Relaxed structures from a DFT study of interstitial Ar in GeO2 (P3121)

They can include metastable forms and reference structures, such as a clean host or a free molecule. Learned potentials proposed many of the starting structures, and made any amorphous part.

A periodic cell (ArGe54O108, charge +1, atomic moments summing to 0.9 μB), relaxed in r2SCAN:
163
Lattice="7.4813 -4.3193 -11.3487 0 8.6387 -11.3487 7.4813 4.3193 11.3487" pbc="T T T"
O 8.04 2.599 -17.482
Ge 6.357 2.407 -17.007
O 5.72 3.974 -16.534
O 8.663 5.744 -15.678
O 6.178 1.355 -15.599
O 3.66 5.651 -15.64
Ge 9.69 4.415 -15.186
Ge 7.241 0.047 -15.109
Ge 4.698 4.321 -15.135
O 8.565 3.135 -14.719
O 6.161 7.314 -14.655
O 11.104 7.332 -14.672
O 8.269 0.519 -13.736
O 5.706 4.685 -13.73
O 10.646 4.759 -13.74
Ge 8.751 2.156 -13.288
Ge 6.333 6.257 -13.25
Ge 11.296 6.321 -13.237
O 5.52 1.697 -12.755
O 10.499 2.281 -12.814
O 2.996 5.952 -12.758
O 8.003 6.029 -12.745
O 5.486 6.932 -11.851
O 7.985 2.702 -11.815
O 10.476 7.014 -11.838
Ge 3.824 6.637 -11.36
Ge 13.809 6.7 -11.353
Ge 8.716 -2.169 -11.314
Ge 6.309 2.396 -11.343
Ge 11.422 2.647 -11.277
Ge 8.806 6.753 -11.349
O 8.257 -0.532 -10.854
O 8.143 8.309 -10.868
O 13.18 8.272 -10.875
O 5.679 3.95 -10.835
O 10.773 4.175 -10.761
O 3.179 8.2 -10.85
O 6.209 1.289 -9.98
O 11.208 1.476 -9.967
O 8.53 -3.168 -9.899
O 3.634 5.62 -9.93
O 13.644 5.645 -9.946
O 8.604 5.716 -9.928
Ge 7.235 -0.043 -9.483
Ge 12.175 8.635 -9.467
Ge 4.684 4.304 -9.42
Ge 9.665 4.424 -9.391
Ge 2.203 8.542 -9.417
Ge 7.153 8.641 -9.442
O 6.168 -1.347 -8.994
O 3.659 2.957 -8.95
O 8.673 3.025 -8.996
O 11.141 7.305 -8.96
O 1.189 7.203 -8.928
O 6.114 7.308 -8.949
O 8.261 0.372 -8.11
O 3.229 9.045 -8.081
O 8.177 8.996 -8.052
O 13.2 8.983 -8.07
O 5.714 4.673 -8.036
O 10.666 4.728 -7.977
Ge 6.352 -2.408 -7.593
Ge 3.852 1.898 -7.55
Ge 8.853 1.952 -7.601
Ge 6.337 6.247 -7.552
Ge 1.37 6.172 -7.51
Ge 11.341 6.291 -7.526
O 8.037 -2.593 -7.123
O 5.535 1.666 -7.088
O 10.528 1.726 -7.111
O 8.017 6.02 -7.077
O 13.015 6.028 -7.055
O 3.049 5.966 -7.034
O 5.532 -1.714 -6.194
O 10.523 -1.634 -6.22
O 8.025 2.622 -6.192
O 13.013 2.664 -6.154
O 3.054 2.6 -6.135
O 5.524 6.909 -6.128
O 10.509 6.99 -6.137
Ge 3.857 -1.975 -5.726
Ge 8.846 -1.852 -5.741
Ge 6.359 2.36 -5.691
Ge 11.329 2.428 -5.698
Ge 8.832 6.723 -5.673
Ge 1.379 2.377 -5.643
Ge 3.857 6.665 -5.627
O 3.18 -0.41 -5.284
O 8.197 -0.301 -5.227
O 5.725 3.926 -5.184
O 10.685 3.983 -5.192
O 3.242 8.256 -5.179
O 8.184 8.291 -5.204
O 0.782 3.954 -5.137
O 6.149 1.329 -4.269
O 11.13 1.367 -4.3
O 8.634 5.667 -4.27
O 6.117 9.976 -4.305
O 1.201 1.3 -4.25
O 3.646 5.58 -4.238
Ge 2.19 -0.101 -3.863
Ge 7.209 0.003 -3.791
Ge 12.149 0.013 -3.833
Ge 4.717 4.251 -3.784
Ge 9.673 4.33 -3.787
Ge 7.159 8.646 -3.815
O 3.706 2.877 -3.268
O 8.626 3.002 -3.298
O 13.682 3.039 -3.275
O 6.127 7.302 -3.33
O 11.14 7.308 -3.3
O 8.611 11.571 -3.317
O 3.321 0.152 -2.51
O 8.21 0.371 -2.387
O 13.141 0.371 -2.417
O 5.68 4.698 -2.366
O 10.691 4.681 -2.386
O 8.148 8.975 -2.387
Ge 3.937 1.687 -1.98
Ge 8.83 1.945 -1.897
Ge 13.771 1.927 -1.917
Ge 11.323 6.248 -1.902
Ge 6.359 6.266 -1.924
Ge 8.808 10.53 -1.899
O 0.485 1.619 -1.448
O 5.576 1.667 -1.389
O 10.503 1.706 -1.408
O 8.017 6.004 -1.409
O 5.479 10.343 -1.401
Ar 3.151 4.298 -0.912
O 8.018 2.642 -0.487
O 12.993 2.623 -0.497
O 10.511 6.936 -0.492
O 5.585 7.019 -0.509
O 7.997 11.255 -0.508
O 2.988 1.996 -0.438
Ge 6.36 2.396 0.031
Ge 11.315 2.392 0.001
Ge 8.838 6.702 -0.003
O 5.705 3.969 0.488
O 10.69 3.961 0.487
O 8.22 8.276 0.486
O 6.118 1.345 1.423
O 11.137 1.332 1.4
O 8.633 5.649 1.401
Ge 9.675 4.316 1.889
Ge 4.725 4.413 1.896
Ge 7.214 8.64 1.89
O 3.648 3.082 2.332
O 8.631 2.983 2.371
O 6.155 7.315 2.373
O 5.725 4.724 3.303
O 10.69 4.662 3.292
O 8.201 8.938 3.327
Ge 3.85 1.991 3.72
Ge 8.826 1.922 3.771
Ge 6.363 6.292 3.801
O 10.502 1.648 4.235
O 5.516 1.74 4.223
O 8.028 6.026 4.299
O 8.012 2.626 5.174
Ge 6.331 2.4 5.646
O 5.702 3.97 6.134

A periodic cell (ArGe24O48, charge +2), relaxed in r2SCAN with forces of up to 0.19 eV/Å left:
73
Lattice="-4.9875 -8.6387 0 -9.9751 0 0 0 0 -11.3487" pbc="T T T"
Ge -11.1 -1.972 -11.278
O -4.499 -1.964 -11.31
Ge -13.359 -6.206 -11.164
Ge -6.261 -1.899 -11.153
O -4.228 -4.646 -10.872
O -9.244 -4.544 -10.875
O -1.788 -0.382 -10.922
O -6.742 -0.277 -10.715
O -8.581 -7.102 -9.966
O -6.525 -3.076 -9.857
O -13.691 -7.184 -9.753
O -11.244 -2.922 -9.794
Ge -7.607 -8.473 -9.47
Ge -5.271 -4.247 -9.453
Ge -10.2 -4.299 -9.417
Ge -12.698 -8.558 -9.278
O -11.244 -5.632 -8.934
O -6.169 -5.633 -8.891
O -8.779 -1.27 -8.939
O -3.723 -1.076 -8.856
O -6.528 -8.232 -8.089
O -4.229 -3.804 -8.093
O -9.142 -3.979 -8.029
O -11.654 -8.241 -7.893
Ge -3.439 -2.314 -7.673
Ge -8.502 -2.402 -7.622
Ge -10.976 -6.656 -7.521
Ge -5.916 -6.686 -7.508
O -9.263 -6.873 -7.164
O -6.787 -2.474 -7.191
O -4.248 -6.887 -6.99
O -1.879 -2.792 -7.041
O -9.262 -1.762 -6.153
O -4.367 -1.517 -6.219
O -6.768 -6.033 -6.086
O -11.716 -5.948 -6.076
Ge -8.479 -6.228 -5.716
Ge -10.925 -2.066 -5.712
Ge -6.132 -1.835 -5.707
Ge -13.39 -6.191 -5.599
O -1.764 -0.518 -5.408
O -9.065 -4.709 -5.096
O -4.05 -4.585 -5.148
O -6.54 -0.276 -5.035
Ge -3.43 -0.513 -4.9
O -8.843 -7.514 -4.512
O -6.4 -3.047 -4.45
O -13.622 -7.206 -4.181
O -11.132 -3 -4.242
Ge -5.293 -4.293 -3.964
O -4.014 -1.787 -3.803
Ge -12.612 -8.548 -3.657
Ge -10.123 -4.347 -3.728
O -6.213 -5.648 -3.276
O -8.668 -1.274 -3.29
O -11.19 -5.643 -3.212
Ar -6.468 -8.515 -2.495
O -4.198 -1.25 -2.469
O -9.115 -3.931 -2.343
O -11.671 -8.202 -2.209
O -4.583 -4.06 -2.218
Ge -8.576 -2.328 -1.877
Ge -10.936 -6.661 -1.787
Ge -5.586 -5.646 -1.622
O -9.221 -6.816 -1.409
Ge -3.769 -2.626 -1.399
O -6.91 -2.506 -1.324
O -4.303 -6.769 -1.241
O -2.048 -2.854 -1.195
O -9.479 -1.661 -0.519
O -6.787 -5.569 -0.374
O -11.708 -5.961 -0.344
Ge -8.46 -6.04 -0.021

A periodic cell (ArGe54O108, charge +2), relaxed in r2SCAN with forces of up to 0.16 eV/Å left:
163
Lattice="7.4813 -4.3193 -11.3487 0 8.6387 -11.3487 7.4813 4.3193 11.3487" pbc="T T T"
O 8.071 2.564 -17.461
Ge 6.357 2.407 -17.091
O 5.809 3.937 -16.469
O 8.578 5.709 -15.772
O 3.661 5.614 -15.638
Ge 9.577 4.349 -15.404
Ge 4.726 4.321 -15.117
O 8.649 3.034 -14.653
O 11.122 7.076 -14.681
O 6.152 7.344 -14.655
Ar 8.453 0.151 -13.893
O 10.325 4.622 -13.689
O 5.719 4.727 -13.719
Ge 11.232 6.156 -13.184
Ge 6.305 6.311 -13.232
Ge 9.313 3.062 -13.01
O 5.668 1.808 -12.788
O 3.01 6.02 -12.711
O 7.982 6.046 -12.739
O 8.109 3.027 -11.766
O 10.453 6.934 -11.83
O 5.493 7.014 -11.837
Ge 6.436 2.561 -11.391
Ge 13.738 6.632 -11.37
Ge 8.804 -2.005 -11.326
Ge 3.83 6.746 -11.327
Ge 8.771 6.753 -11.323
O 8.11 -0.434 -10.932
O 10.703 3.96 -10.903
O 5.705 4.079 -10.896
O 13.106 8.205 -10.89
O 3.157 8.303 -10.857
O 8.172 8.329 -10.862
O 6.309 1.485 -10
O 13.615 5.577 -9.962
O 8.656 -2.967 -9.859
O 11.214 1.362 -9.879
O 3.674 5.719 -9.897
O 8.652 5.664 -9.94
Ge 7.21 0.057 -9.498
Ge 4.736 4.387 -9.454
Ge 9.711 4.35 -9.458
Ge 12.112 8.637 -9.482
Ge 2.205 8.64 -9.411
Ge 7.196 8.687 -9.428
O 3.729 3.023 -8.977
O 8.685 3.014 -8.976
O 6.195 7.322 -8.96
O 11.124 7.264 -9.004
O 6.059 -1.128 -8.894
O 1.17 7.306 -8.917
O 8.31 0.371 -8.142
O 10.767 4.65 -8.076
O 5.77 4.703 -8.055
O 13.167 9.075 -8.136
O 3.249 8.978 -8.026
O 8.233 9.034 -8.047
Ge 6.299 -2.314 -7.616
Ge 8.877 1.939 -7.596
Ge 3.969 1.965 -7.591
Ge 11.375 6.235 -7.608
Ge 6.424 6.262 -7.568
Ge 1.414 6.227 -7.547
O 7.994 -2.547 -7.182
O 13.087 6.08 -7.205
O 5.636 1.736 -7.09
O 10.572 1.711 -7.12
O 8.101 6.018 -7.091
O 3.081 5.985 -7.044
O 13.011 2.713 -6.272
O 10.505 -1.678 -6.179
O 3.116 2.638 -6.185
O 8.113 2.622 -6.157
O 10.612 6.891 -6.157
O 5.605 6.956 -6.16
O 5.553 -1.731 -6.127
Ge 8.795 -1.82 -5.797
Ge 3.87 -1.936 -5.664
Ge 1.478 2.247 -5.738
Ge 6.428 2.43 -5.666
Ge 3.945 6.68 -5.671
Ge 8.925 6.693 -5.68
Ge 11.282 2.253 -5.621
O 0.625 3.782 -5.457
O 3.235 -0.375 -5.164
O 8.183 -0.284 -5.228
O 5.789 3.994 -5.169
O 8.28 8.249 -5.182
O 3.324 8.293 -5.223
O 10.865 3.861 -5.067
Ge 13.912 3.788 -4.987
O 13.475 5.415 -4.568
O 11.027 1.077 -4.346
O 1.243 1.331 -4.261
O 6.188 1.392 -4.257
O 8.741 5.617 -4.294
O 6.185 9.908 -4.268
O 3.744 5.674 -4.241
O 13.351 2.524 -3.879
Ge 12.14 -0.164 -3.751
Ge 2.232 -0.039 -3.75
Ge 7.198 0.033 -3.788
Ge 4.773 4.322 -3.757
Ge 7.253 8.594 -3.789
Ge 9.779 4.324 -3.725
O 3.723 2.989 -3.297
O 8.706 3 -3.293
O 6.204 7.272 -3.276
O 11.208 7.277 -3.296
O 8.644 11.61 -3.273
O 13.225 3.065 -2.53
O 3.244 0.346 -2.36
O 8.229 0.368 -2.391
O 8.238 8.966 -2.373
O 13.055 0.172 -2.276
O 5.741 4.683 -2.318
O 10.766 4.705 -2.32
Ge 3.855 1.926 -1.891
Ge 8.837 1.941 -1.886
Ge 6.447 6.232 -1.871
Ge 11.441 6.265 -1.866
Ge 8.823 10.546 -1.872
Ge 13.674 1.638 -1.519
O 5.518 1.691 -1.368
O 10.511 1.73 -1.378
O 8.126 5.995 -1.405
O 5.402 10.14 -1.361
O 0.442 1.478 -1.277
O 3.121 6.242 -1.336
O 2.96 2.625 -0.536
O 8.016 2.644 -0.489
O 10.617 6.94 -0.457
O 7.916 11.225 -0.518
O 5.702 6.955 -0.421
O 12.949 2.298 -0.063
Ge 6.348 2.401 0.013
Ge 8.932 6.727 -0.011
Ge 11.196 2.342 0.131
Ge 4.05 6.732 0.108
O 8.295 8.307 0.446
O 5.713 3.971 0.513
O 10.675 3.961 0.549
O 6.159 1.383 1.444
O 8.681 5.732 1.437
O 10.902 1.213 1.456
Ge 7.279 8.65 1.842
Ge 4.707 4.282 1.924
Ge 9.69 4.384 1.954
O 3.658 2.964 2.39
O 8.627 3.071 2.442
O 6.24 7.303 2.355
O 10.746 4.733 3.324
O 8.25 8.994 3.272
O 5.675 4.677 3.361
Ge 6.471 6.191 3.677
Ge 3.872 1.911 3.799
Ge 8.868 1.958 3.795
O 5.546 1.706 4.288
O 10.547 1.728 4.258
O 8.069 5.808 4.267
O 8.057 2.608 5.225
Ge 6.389 2.35 5.701
O 5.747 3.905 6.238

A periodic cell (ArGe24O48, charge +2), relaxed in r2SCAN with forces of up to 0.42 eV/Å left:
73
Lattice="-4.9875 -8.6387 0 -9.9751 0 0 0 0 -11.3487" pbc="T T T"
O -9.379 -4.72 -11.098
O -6.539 -0.254 -11.06
O -4.187 -4.69 -10.899
O -1.777 -0.295 -10.873
O -13.837 -7.384 -10.064
O -8.858 -7.27 -9.968
O -6.195 -2.971 -9.896
O -11.144 -2.864 -9.906
Ge -12.597 -8.558 -9.678
Ge -10.19 -4.307 -9.58
Ge -7.75 -8.541 -9.456
O -8.344 -1.52 -9.468
Ge -4.963 -4.285 -9.395
O -11.269 -5.53 -8.949
O -6.294 -5.31 -8.866
O -3.635 -1.315 -8.877
Ge -7.602 -2.869 -8.627
O -8.875 -4.042 -8.404
O -11.694 -8.223 -8.214
O -6.75 -8.065 -8.095
O -3.893 -3.894 -8.075
Ge -11.063 -6.682 -7.627
Ge -6.162 -6.51 -7.562
Ge -3.317 -2.33 -7.467
O -4.442 -6.643 -7.237
O -6.668 -2.815 -7.174
O -9.401 -6.982 -7.145
Ar -9.361 -0.768 -7.035
O -1.669 -2.588 -6.85
O -11.888 -6.096 -6.178
O -6.979 -5.956 -6.107
O -4.279 -1.72 -6.109
Ge -3.61 -6.205 -5.755
Ge -8.658 -6.298 -5.696
Ge -5.975 -2.028 -5.748
O -6.77 -0.493 -5.365
O -9.465 -4.801 -5.243
O -4.244 -4.679 -5.181
Ge -11.115 -2.092 -5.225
O -1.691 -0.459 -4.963
O -9.257 -2.21 -4.715
O -13.847 -7.418 -4.471
O -8.864 -7.379 -4.313
O -6.281 -2.996 -4.307
O -11.645 -3.325 -4.079
Ge -7.741 -0.026 -3.993
Ge -10.416 -4.57 -3.778
Ge -5.296 -4.373 -3.799
Ge -2.853 -0.019 -3.695
O -8.952 -1.424 -3.473
O -11.361 -5.97 -3.318
O -6.377 -5.681 -3.339
O -3.879 -1.375 -3.237
O -11.899 -8.516 -2.45
O -9.294 -4.117 -2.469
O -4.304 -4.051 -2.371
O -6.845 -8.286 -2.294
Ge -11.171 -6.982 -1.887
Ge -6.19 -6.704 -1.911
Ge -8.73 -2.58 -1.903
Ge -3.617 -2.507 -1.908
O -4.493 -6.924 -1.502
O -9.477 -7.155 -1.45
O -7.06 -2.74 -1.371
O -1.964 -2.698 -1.351
O -9.524 -1.595 -0.705
O -11.941 -6.189 -0.515
O -7.008 -6.008 -0.511
O -4.449 -1.894 -0.464
Ge -8.693 -6.315 -0.099
Ge -3.667 -6.288 -0.096
Ge -6.144 -1.918 -0.105
Ge -1.169 -1.864 -0.013

A periodic cell (ArGe24O48, charge +2), relaxed in r2SCAN with forces of up to 0.44 eV/Å left:
73
Lattice="-4.9875 -8.6387 0 -9.9751 0 0 0 0 -11.3487" pbc="T T T"
O -12.024 -6.436 -11.347
Ge -8.665 -6.273 -11.263
Ge -3.809 -6.293 -11.149
O -9.406 -4.713 -10.922
O -6.797 -0.393 -10.923
O -1.788 -0.277 -10.891
O -4.227 -4.637 -10.775
O -6.352 -2.983 -9.905
O -11.311 -2.889 -9.943
O -14.011 -7.404 -9.774
O -8.716 -7.197 -9.755
Ge -10.265 -4.209 -9.462
Ge -12.745 -8.555 -9.375
Ge -7.666 -8.577 -9.4
Ge -5.24 -4.246 -9.372
O -8.613 -1.38 -9.014
O -3.777 -1.241 -8.961
O -6.174 -5.671 -8.948
O -11.31 -5.477 -8.778
O -6.528 -8.315 -8.064
O -11.582 -8.175 -8.102
O -9.14 -3.943 -8.128
O -4.237 -3.875 -7.985
Ge -5.837 -6.766 -7.608
Ge -10.857 -6.66 -7.583
Ge -8.479 -2.412 -7.578
Ge -3.567 -2.302 -7.569
O -1.869 -2.537 -7.191
O -4.138 -6.901 -7.053
O -6.8 -2.59 -7.108
O -9.24 -6.945 -7.029
O -9.337 -1.638 -6.243
O -6.602 -6.141 -6.148
O -4.348 -1.631 -6.132
O -11.746 -5.908 -6.01
Ge -11.023 -1.862 -5.789
Ge -8.292 -6.235 -5.696
Ge -6.022 -1.912 -5.672
Ge -13.569 -6.268 -5.506
O -8.713 -4.539 -5.372
O -1.657 -0.346 -5.165
O -6.703 -0.367 -5.15
O -4.119 -4.68 -5.024
O -10.88 -6.046 -4.791
O -11.216 -3.096 -4.529
Ge -10.063 -4.373 -4.252
O -6.292 -2.986 -4.302
O -8.592 -7.19 -4.246
O -13.656 -7.347 -4.137
Ge -7.694 -8.634 -3.789
Ge -5.299 -4.311 -3.737
Ge -7.739 -0.16 -3.741
O -8.833 -1.495 -3.399
O -3.831 -1.282 -3.363
O -6.255 -5.72 -3.32
O -9.398 -4.159 -2.615
Ar -12.09 -5.243 -2.46
O -11.769 -8.595 -2.264
O -6.734 -8.318 -2.338
O -4.493 -3.827 -2.256
Ge -8.794 -2.598 -2.01
Ge -6.166 -6.724 -1.868
Ge -3.759 -2.271 -1.908
O -7.156 -2.871 -1.386
O -2.119 -2.548 -1.373
O -4.516 -6.932 -1.272
O -9.582 -7.251 -1.094
Ge -11.238 -7.745 -0.859
O -7.065 -5.969 -0.55
O -9.531 -1.788 -0.625
O -4.703 -1.561 -0.585
Ge -6.286 -2.121 -0.072
Ge -1.21 -1.867 -0.035

A periodic cell (ArGe24O48, charge +2), relaxed in HSE06 with forces of up to 0.15 eV/Å left:
73
Lattice="-4.9875 -8.6387 0 -9.9751 0 0 0 0 -11.3487" pbc="T T T"
Ge -1.045 -1.784 -11.331
O -4.274 -4.762 -10.873
O -9.244 -4.57 -10.906
O -1.462 -0.144 -10.878
O -6.709 -0.447 -10.801
O -8.712 -7.243 -10.208
O -6.479 -3.175 -10.167
O -13.673 -7.281 -9.981
O -11.229 -2.832 -9.959
Ge -5.595 -4.593 -9.799
Ge -7.19 -7.839 -9.667
Ge -12.684 -8.609 -9.454
Ge -10.236 -4.188 -9.516
O -6.391 -6.132 -9.284
O -11.217 -5.542 -9.043
Ar -4.054 -1.32 -8.932
O -8.8 -1.199 -8.936
O -11.681 -8.15 -8.103
O -9.238 -3.831 -8.129
O -6.777 -8.166 -8.01
O -5.167 -4.515 -8.025
O -3.765 -4.289 -7.931
Ge -11.033 -6.599 -7.677
Ge -8.663 -2.288 -7.59
Ge -6.054 -6.622 -7.49
O -9.394 -6.791 -7.152
O -7.009 -2.487 -7.103
O -4.448 -6.98 -6.974
O -1.935 -2.776 -6.695
Ge -3.544 -3.296 -6.482
O -11.886 -5.948 -6.275
O -6.959 -5.815 -6.267
O -9.439 -1.609 -6.185
O -4.52 -1.954 -6.065
Ge -13.461 -6.317 -5.701
Ge -8.605 -6.137 -5.745
Ge -6.227 -1.943 -5.668
Ge -10.999 -1.851 -5.502
O -9.252 -4.62 -5.201
O -4.065 -4.6 -5.231
O -6.707 -0.376 -5.127
O -1.706 -0.311 -5.11
O -8.734 -7.219 -4.391
O -6.364 -3.092 -4.355
O -13.643 -7.224 -4.259
O -11.154 -2.875 -4.105
Ge -12.696 -8.611 -3.753
Ge -7.75 -8.513 -3.79
Ge -10.189 -4.283 -3.771
Ge -5.203 -4.208 -3.757
O -11.275 -5.573 -3.353
O -6.056 -5.644 -3.371
O -8.787 -1.253 -3.312
O -3.783 -1.181 -3.258
O -4.121 -3.793 -2.489
O -11.718 -8.196 -2.384
O -6.809 -8.106 -2.384
O -9.173 -3.92 -2.404
Ge -11.117 -6.622 -1.975
Ge -6.066 -6.622 -1.92
Ge -8.622 -2.338 -1.947
Ge -3.587 -2.233 -1.88
O -9.444 -6.776 -1.539
O -6.943 -2.521 -1.534
O -4.454 -6.934 -1.373
O -1.957 -2.39 -1.329
O -11.917 -5.963 -0.572
O -6.956 -5.85 -0.604
O -4.507 -1.758 -0.489
O -9.381 -1.671 -0.534
Ge -8.657 -6.07 -0.178
Ge -6.178 -1.965 -0.084
Ge -13.527 -6.278 -0.038

A periodic cell (ArGe24O48, charge +1, net moment 1 μB), relaxed in HSE06 with forces of up to 0.22 eV/Å left:
73
Lattice="-4.9875 -8.6387 0 -9.9751 0 0 0 0 -11.3487" pbc="T T T"
Ge -3.758 -6.509 -11.286
Ge -8.609 -6.239 -11.292
Ge -6.151 -1.997 -11.334
Ge -1.037 -1.708 -11.253
O -4.187 -4.902 -10.801
O -9.258 -4.702 -10.807
O -6.782 -0.477 -10.792
O -1.637 -0.194 -10.709
O -6.198 -3.093 -9.994
O -11.168 -2.865 -9.955
O -13.853 -7.517 -9.901
O -8.775 -7.294 -9.921
Ge -7.721 -8.556 -9.364
Ge -5.174 -4.377 -9.448
Ge -10.216 -4.24 -9.419
Ge -7.717 -0.083 -9.379
O -11.29 -5.536 -8.961
O -3.685 -1.312 -8.968
O -6.203 -5.664 -8.915
O -8.703 -1.397 -8.851
O -11.683 -8.181 -8.094
O -4.163 -3.92 -8.112
O -6.779 -8.192 -7.954
O -9.235 -3.951 -8.021
Ge -11.101 -6.621 -7.598
Ge -3.56 -2.377 -7.59
Ge -6.078 -6.67 -7.498
Ge -8.582 -2.441 -7.464
O -9.447 -6.844 -7.111
O -4.442 -6.921 -6.987
O -6.928 -2.708 -7.02
O -1.932 -2.618 -7.038
O -11.92 -6.011 -6.186
O -6.943 -5.97 -6.161
O -4.429 -1.717 -6.232
O -9.435 -1.78 -6.102
Ge -8.605 -6.211 -5.729
Ge -6.056 -1.981 -5.7
Ge -13.545 -6.263 -5.63
Ge -11.094 -2.001 -5.626
O -6.772 -0.457 -5.272
O -9.223 -4.694 -5.153
O -4.177 -4.725 -5.099
O -1.695 -0.438 -5.129
O -8.754 -7.287 -4.367
O -13.655 -7.334 -4.257
O -11.294 -3.088 -4.267
O -6.177 -2.962 -4.269
Ge -7.713 -0.088 -3.864
Ge -7.729 -8.578 -3.844
Ge -10.227 -4.373 -3.777
Ge -5.164 -4.267 -3.746
O -8.758 -1.346 -3.289
O -3.843 -1.188 -3.332
O -11.192 -5.745 -3.249
O -6.214 -5.54 -3.216
O -11.588 -8.441 -2.529
O -6.82 -8.157 -2.424
O -9.293 -3.912 -2.375
O -4.164 -3.775 -2.392
Ge -11.002 -6.927 -1.985
Ge -6.177 -6.646 -1.887
Ge -8.612 -2.384 -1.902
Ge -3.7 -2.167 -1.923
O -4.549 -7.008 -1.379
O -6.985 -2.659 -1.363
O -1.992 -2.1 -1.383
O -9.414 -6.946 -1.333
Ar -11.835 -4.37 -0.882
O -12.002 -6.598 -0.486
O -6.981 -5.986 -0.489
O -9.405 -1.647 -0.522
O -4.529 -1.643 -0.505

A periodic cell (ArGe24O48), relaxed in HSE06:
73
Lattice="-4.9875 -8.6387 0 -9.9751 0 0 0 0 -11.3487" pbc="T T T"
O -4.14 -4.686 -10.857
O -7.374 -0.815 -10.885
O -1.681 -0.449 -10.858
O -9.267 -4.691 -10.831
Ar -10.383 -7.933 -10.404
O -13.743 -7.276 -9.977
O -11.326 -3.077 -9.951
O -8.078 -6.978 -9.921
O -6.252 -3.09 -9.95
Ge -5.097 -4.287 -9.458
Ge -7.487 -8.536 -9.435
Ge -10.249 -4.338 -9.43
Ge -7.965 -0.075 -9.415
O -11.275 -5.634 -8.893
O -6.019 -5.621 -8.888
O -3.663 -1.1 -8.932
O -9.05 -1.247 -8.754
O -11.887 -8.273 -8.08
O -9.237 -3.928 -8.073
O -4.127 -3.764 -8.123
O -6.536 -8.238 -8.016
Ge -11.173 -6.76 -7.565
Ge -3.575 -2.213 -7.592
Ge -6.014 -6.66 -7.513
Ge -8.695 -2.388 -7.485
O -9.512 -7.036 -7.101
O -7.004 -2.514 -7.105
O -1.951 -2.464 -7.039
O -4.417 -6.928 -6.91
O -7.02 -6.006 -6.255
O -4.496 -1.638 -6.228
O -11.903 -6.067 -6.147
O -9.443 -1.823 -6.02
Ge -8.655 -6.313 -5.759
Ge -6.139 -1.894 -5.727
Ge -13.528 -6.25 -5.568
Ge -1.148 -1.917 -5.599
O -9.307 -4.773 -5.28
O -4.159 -4.675 -5.162
O -6.738 -0.38 -5.125
O -1.729 -0.378 -5.063
O -6.289 -3.01 -4.396
O -8.769 -7.312 -4.333
O -11.329 -3.055 -4.298
O -13.655 -7.283 -4.178
Ge -10.267 -4.367 -3.891
Ge -5.247 -4.284 -3.86
Ge -12.648 -8.619 -3.699
Ge -7.758 -8.588 -3.731
O -6.167 -5.692 -3.438
O -11.235 -5.686 -3.315
O -8.743 -1.243 -3.205
O -3.815 -1.244 -3.229
O -9.25 -3.958 -2.547
O -11.595 -8.238 -2.357
O -6.788 -8.15 -2.354
O -4.373 -3.861 -2.42
Ge -6.051 -6.622 -1.973
Ge -11.001 -6.661 -1.894
Ge -8.682 -2.44 -1.946
Ge -3.777 -2.33 -1.867
O -4.446 -6.922 -1.385
O -9.334 -6.8 -1.377
O -7.055 -2.78 -1.441
O -2.158 -2.628 -1.335
O -6.862 -5.745 -0.704
O -11.925 -6.007 -0.568
O -9.58 -1.911 -0.573
O -4.698 -1.698 -0.527
Ge -13.56 -6.249 -0.03
Ge -8.42 -6.097 -0.043
Ge -6.321 -2.105 -0.024
Ge -1.22 -2.047 -0.001

A periodic cell (ArGe24O48, charge +2), relaxed in DD-RSH-CAM with forces of up to 0.13 eV/Å left:
73
Lattice="-4.9875 -8.6387 0 -9.9751 0 0 0 0 -11.3487" pbc="T T T"
Ge -1.045 -1.776 -11.342
O -9.236 -4.609 -10.885
O -4.267 -4.828 -10.837
O -6.702 -0.527 -10.756
O -1.44 -0.166 -10.845
O -8.641 -7.231 -10.231
O -6.439 -3.236 -10.204
O -13.633 -7.33 -10.029
O -11.179 -2.844 -10.009
Ge -5.561 -4.614 -9.777
Ge -7.145 -7.819 -9.683
Ge -12.66 -8.62 -9.454
Ge -10.217 -4.18 -9.529
O -6.334 -6.147 -9.274
O -11.181 -5.507 -9.023
Ar -4.042 -1.323 -8.941
O -8.757 -1.176 -8.892
O -9.247 -3.783 -8.164
O -11.683 -8.092 -8.141
O -6.796 -8.139 -8.034
O -5.164 -4.488 -8.04
O -3.793 -4.272 -7.896
Ge -11.056 -6.568 -7.683
Ge -8.678 -2.277 -7.582
Ge -6.089 -6.633 -7.492
O -9.455 -6.755 -7.115
O -4.505 -6.928 -6.952
O -7.064 -2.483 -7.049
O -1.99 -2.788 -6.628
Ge -3.579 -3.307 -6.464
O -11.949 -5.951 -6.319
O -7.014 -5.836 -6.314
O -9.502 -1.638 -6.217
O -4.569 -1.996 -6.077
Ge -13.488 -6.309 -5.707
Ge -8.624 -6.143 -5.745
Ge -6.243 -1.97 -5.652
Ge -11.021 -1.874 -5.492
O -9.253 -4.658 -5.166
O -4.071 -4.614 -5.224
O -6.715 -0.427 -5.099
O -1.72 -0.361 -5.084
O -8.685 -7.233 -4.423
O -6.332 -3.116 -4.361
O -13.601 -7.239 -4.299
O -11.099 -2.881 -4.108
Ge -12.679 -8.601 -3.759
Ge -7.737 -8.511 -3.791
Ge -10.162 -4.274 -3.758
Ge -5.177 -4.207 -3.763
O -5.991 -5.63 -3.346
O -11.227 -5.543 -3.319
O -8.739 -1.227 -3.284
O -3.754 -1.146 -3.226
O -4.108 -3.736 -2.535
O -11.715 -8.141 -2.423
O -6.809 -8.058 -2.419
O -9.155 -3.874 -2.425
Ge -11.117 -6.603 -1.974
Ge -8.618 -2.316 -1.95
Ge -6.068 -6.61 -1.927
Ge -3.596 -2.212 -1.884
O -9.476 -6.748 -1.505
O -6.974 -2.503 -1.503
O -4.489 -6.913 -1.35
O -1.995 -2.334 -1.306
O -11.953 -5.991 -0.601
O -6.977 -5.872 -0.636
O -9.414 -1.682 -0.572
O -4.542 -1.803 -0.515
Ge -8.648 -6.073 -0.183
Ge -6.18 -2.008 -0.074
Ge -13.532 -6.304 -0.044
